Computed values

r2SCAN+D3(BJ) predicts that C2As2F12N2Te4 (P21/c) (at 4 GPa) has a longest distance from C to its first shell of neighbours of 1.155 Å and a change in volume of -14.49 %.

r2SCAN gives BaAg2MnSe4 (I222) a net magnetic moment of 0.42 μB/atom.

mBEEF predicts that Hf3RuRh2 (P4/mmm) (at 4 GPa) has a density of states within about 0.2 eV of the Fermi level of 0.702 states/eV per atom.

r2SCAN gives Na4Ag2I5Cl (C2/m) a mean electron effective mass of 0.29 m_e.

PBEsol gives Ti3VCo4 (P4/mmm, tetragonal) a density of states within about 0.2 eV of the Fermi level of 1.059 states/eV per atom, a spin polarisation near the Fermi level of 34.11 % and a largest spin moment on one atom of 1.059 μB.

r2SCAN gives Ga8N2AsP3Sb2 (C2, monoclinic) a calculated smallest direct gap of 1.060 eV.

r2SCAN+D4 predicts that C18H4F4N4Te4 (P-1, triclinic) has a lowest optical phonon at the zone centre (negative if imaginary) of 24.67 cm⁻¹.

HSE06 predicts that Pt5Al7 (Amm2) has a density of states within about 0.4 eV of the Fermi level of 0.276 states/eV per atom.

LDA gives BaSr3SeTe3 (Amm2, orthorhombic) (+1% isotropic strain within the (010) plane) (remark: doubtful) a mean electron effective mass of 0.32 m_e.

PBEsol predicts that Pt6Cu3AlIn2 (C2/m, monoclinic) has a volume of 14.7 Å³/atom.

r2SCAN gives ReF6 (P-31m, trigonal) a net magnetic moment of 0.14 μB/atom.

HSE12s gives β-quartz GeO2 a calculated smallest direct gap of 5.824 eV. Measurements on GeO2 (rutile, P42/mnm) find a band gap of 4.68 eV.

HSE06 predicts that V3Mo3Si2 (R32) (+3.6% shear strain between [1-100] and [0001]) has a density of states within about 0.2 eV of the Fermi level of 0.281 states/eV per atom, an energy relative to the unstrained cell of 8.287 meV/atom and a shear stress of 5.441 GPa.

MACE-MPA-0 (machine-learned potential) predicts that alpha-ThSi2-type LaSi2 has a formation energy of -0.68 eV/atom. In experiments on LaSi2 (I41/amd), the formation enthalpy is -44.4 kcal/mol (298 K).

LDA predicts that InAl5Sb6 (Pm) (+1% biaxial strain in the (001) plane, other dimensions held) has a calculated band gap of 0.89 eV.

PBEsol+DMFT gives Ti2TaAl3 (Cmmm, orthorhombic) (-1.2% uniaxial strain parallel to [100]) a largest lasting moment of a d shell in the paramagnet of 0.215 μB, a largest instantaneous moment of a d shell of 1.632 μB and a mass enhancement of the quasiparticles of 1.173.

SevenNet-l3i5 (machine-learned potential) gives Hg2Zn2S3Te (R3m, rhombohedral) a formation energy of -0.39 eV/atom.

PBEsol predicts that B3 BeTe (+1.6% biaxial (111) strain at constant perpendicular cell length) has a calculated band gap of 1.83 eV. In the lab, unstrained BeTe (zincblende, F-43m) shows a band gap of 2.7 eV.

MS0 gives Hg3SnZnTe5 (R3m, rhombohedral) (remark: doubtful) a density of states within about 0.2 eV of the Fermi level of 0.312 states/eV per atom.

B3LYP gives chalcopyrite CuAlTe2 (-2.25% uniaxial strain parallel to [001]) a calculated band gap of 2.52 eV. In the lab, unstrained CuAlTe2 (I-42d) shows a band gap of 2.18 eV (single crystal, 80 K, absorption edge from transmission and reflection).

HSE06 predicts that C3Si (Pmma, orthorhombic) (+4.5% isotropic strain within the (001) plane) has a lattice constant a of 2.914 Å, a lattice constant b of 2.926 Å, a lattice constant c of 7.952 Å, a density of 3.140 g/cm³, a mean distance to the nearest neighbour of 1.732 Å and a shortest distance from C to its first shell of neighbours of 1.692 Å.

SevenNet-0 (machine-learned potential) gives Hf3V2C3N2 (I4/mmm) a lowest optical phonon at the zone centre (negative if imaginary) of 69.67 cm⁻¹.

r2SCAN predicts that Ba8Cu3Pd3Zn2 (P1, triclinic) has a density of states within about 0.4 eV of the Fermi level of 0.670 states/eV per atom.

EAM (force field) predicts that MoPt12 (Im-3) has a lowest optical phonon at the zone centre (negative if imaginary) of 54.86 cm⁻¹.